First-principles data

- HfCoNiSi2 in Cccm, #66: MACE-MPA-0 (machine-learned potential) (remark: without LO-TO splitting) maximum zone-center phonon frequency (no LO-TO splitting) 479 1/cm
- Hg3ZnSTe3 in R3m, #160: Stillinger-Weber (force field) (remark: without LO-TO splitting) maximum zone-center phonon frequency (no LO-TO splitting) 382 1/cm
- Hf3RhMn2Al3 in P-62m, #189: MACE-MPA-0 (machine-learned potential) (remark: doubtful: it relaxed to a cell whose proportions differ from the given one's by over 8%; without LO-TO splitting) maximum zone-center phonon frequency (no LO-TO splitting) 304 1/cm
- Mg3Y3AuSi2 in P-62m: GGA-PBEsol (remark: without LO-TO splitting) maximum zone-center phonon frequency (no LO-TO splitting) 307 1/cm
- Ir7Ga in Fm-3m, #225: SevenNet-0 (machine-learned potential) (remark: without LO-TO splitting) maximum zone-center phonon frequency (no LO-TO splitting) 137 1/cm
- zinc-blende GaSb in F-43m, -2.4% biaxial strain in the (001) plane: optB88-vdW (remark: without LO-TO splitting) maximum zone-center phonon frequency (no LO-TO splitting) 217 1/cm; vs lab value: GaSb (F-43m): highest zone-centre phonon = 226 cm⁻¹ (by Raman scattering, on a bulk sample)
- Ga2Al2P3Sb in R3m: GFN1-xTB (tight binding) (remark: without LO-TO splitting) maximum zone-center phonon frequency (no LO-TO splitting) 454 1/cm
- Mo4Co4SiGe3 in P-43m, #215: PET-OMat-S (machine-learned potential) (remark: without LO-TO splitting) maximum zone-center phonon frequency (no LO-TO splitting) 332 1/cm
- Au4Ag2Sn3 in C2/m: PET-OMAD-S (machine-learned potential) (remark: without LO-TO splitting) maximum zone-center phonon frequency (no LO-TO splitting) 160 1/cm
- In2GeO in I-42d: SevenNet-l3i5 (machine-learned potential) (remark: without LO-TO splitting) maximum zone-center phonon frequency (no LO-TO splitting) 246 1/cm
- EuNi4Sb2 in P42/mnm, #136: GGA-PBEsol (remark: without LO-TO splitting) maximum zone-center phonon frequency (no LO-TO splitting) 243 1/cm
- PbBi2O4 in C2/m: GGA-PBEsol (remark: without LO-TO splitting) maximum zone-center phonon frequency (no LO-TO splitting) 472 1/cm